Calculated properties

Crystal & Symmetry & System & Method & Result & experimental value \\
\hline
rock-salt PbTe & - & - & GW (G0W0@PBE) & computed smallest direct gap 0.956 eV & smallest direct gap 0.32 eV (rocksalt, 300 K, direct) \\
ordered Ba0.5Sr0.5TiO3 & Amm2, #38 & biaxially strained by -2.4% in the (001) plane & GGA-PBE & computed Eg 2.0 eV & Ba0.5Sr0.5TiO3 (alloy, Pm-3m): band gap 3.46 eV (film, optical absorption edge) \\